Calculated properties

r2SCAN meta-GGA gives Mn substituting for Ti in ZrTiTa2Si8 (Pmm2) (1 in 4) a density of states within about 0.4 eV of the Fermi energy of 0.351 states/eV per atom, a spin polarisation of the electronic states near the Fermi level of -3.19 %, a net spin magnetisation per cell of 3.681 μ_B and a maximum local spin moment of 3.239 μ_B. DFT (PBEsol) predicts that Ta₈NiB₆ (tantalum nickel boride) (C2/m) (well-separated dopants) has a density of states within about 0.4 eV of the Fermi energy of 0.418 states/eV per atom and a pair interaction energy E_int (negative values indicate attraction) of -0.313 eV. DFT (PBEsol) predicts that a (100)-oriented surface of GaB₄As₅ (Imm2) (t_film = 5.2 Å) has a γ_surf of 1.24 J/m². DFT (PBEsol) predicts that a neutral O self-interstitial (Oᵢ) in LiSr₂AgO₄ (lithium strontium silver oxide) (P4/mmm) (32 atoms per supercell, pure elements as reference) has a formation enthalpy of 0.70 eV. DFT (PBEsol) predicts that a (001) film of Pt₂NiCu₃ intermetallic (thickness ≈ 11 Å, indices referred to the ordered cell, Co substituted for the outermost Cu) has an electron work function of 5.33 eV. Measurements on Mg2SiO4 (forsterite, Pnma) find a band gap of 8.8 eV. LDA+U gives magnesium orthosilicate (Mg₂SiO₄) (Fd3̄m) a calculated maximum bandgap in the neighbourhood of the Fermi energy of 5.291 eV and a calculated energy of the lowest unoccupied state relative to the highest occupied state of 5.291 eV. PET-OMat-S (machine-learned potential) predicts that LuMnRuSi2 (I-4m2) has a mean atomic volume of 15.9 Å^3/atom. r2SCAN meta-GGA gives Pt₂Ag₅ intermetallic (C2/m) an E_form of -0.01 eV atom⁻¹. rev-vdW-DF2 gives a neutral Te-on-Ti antisite (next to 6 Se) in ZrTiSe3Te (Pm) (24-atom cell) a density of states within about 0.4 eV of the Fermi energy of 0.278 states/eV per atom. r²SCAN+D3(BJ)-ATM+SOC predicts that an As-for-Si substitution (As_Si) (3-fold site) in ZrPtSi₂ (zirconium platinum silicide) (Cmcm) (1/36 substitution) (remark: doubtful: it includes the strain energy of another functional's geometry) has an energy of substitution of 0.83 eV. In experiments on Sc0.20Al0.80N (wurtzite, P63mc), the band gap is 5.4 eV (film, optical absorption). DFT (PBEsol) predicts that a neutral interstitial H atom (Hᵢ) in ScAl₄N₅ (scandium aluminum nitride) (Cm) (50-atom simulation cell) has a calculated maximum bandgap in the neighbourhood of the Fermi energy of 2.822 eV and a calculated energy of the lowest unoccupied state relative to the highest occupied state of 0.000 eV. SOGGA predicts that a sheet of NpSeO5 has an ionization energy of 5.45 eV.